At the DD-RSH-CAM level, rhombohedral Cu2SnBr6 in R-3, #148 (at 2 GPa) shows a computed Eg (direct) of 2.670 eV.
According to r2SCAN, hexagonal Sc2TeSe in P-6m2, #187 (+1.5% uniaxial strain along [0001]) has an atomic volume of 23.1 Å3/atom.
According to HSE06, LuCuS2 in P3m1 (remark: without LO-TO splitting) has a maximum zone-center phonon frequency (no LO-TO splitting) of 338 1/cm.
At the rSCAN level, CrB-type YGe shows a density of states within about 0.2 eV of the Fermi energy of 0.459 states/eV per atom and an average Fermi velocity of 4.949 10⁵ m/s.
At the PBEsol level, tetragonal VSe2 in P42/mnm, #136 (remark: without LO-TO splitting) shows a maximum zone-center phonon frequency (no LO-TO splitting) of 326 1/cm.
According to WC, TaCu3 in P-6m2 has a density of states within about 0.2 eV of the Fermi energy of 0.521 states/eV per atom and an average Fermi velocity of 5.449 10⁵ m/s.
Experiment gives unstrained CdSe (P63mc) a volume of 28.05 Å³/atom (diffraction). According to LDA, zinc blende CdSe in F-43m, #216 (-1% biaxial strain in the (110) plane) has an atomic volume of 26.7 Å3/atom.
At the RPA@r²SCAN level, Mg2ZrCu in P4/mmm (remark: doubtful: it includes the strain energy of another functional's geometry) shows a formation enthalpy of 0.01 eV atom⁻¹.
According to PBEsol, rhombohedral SrCu in R-3m, #166 (-2% uniaxial strain along [0001]) has an atomic volume of 29.4 Å3/atom.
According to PBEsol, tetragonal VCr7 in I4/mmm, #139 has a bulk modulus K of 272 GPa.
According to HSE06, trigonal MoGe2C3 in P3m1, #156 has an atomic volume of 12.2 Å3/atom.
According to PBEsol, Nb2TaMo3 in Cmm2 has an atomic volume of 16.4 Å3/atom.
According to r²SCAN+rVV10, rhombohedral TaV2S6 in R-3, #148 (remark: doubtful) has a formation enthalpy of -1.19 eV atom⁻¹.
According to HSE06, Ga7PAs6 in I-4m2 has an atomic volume of 22.6 Å3/atom.
At the r²SCAN+rVV10 level, trigonal TaMoCSe2 in P3m1, #156 shows an atomic volume of 16.9 Å3/atom.
According to HSE06, orthorhombic Sr3Fe2O5 in Immm, #71 (at 6 GPa) has an atomic volume of 13.8 Å3/atom.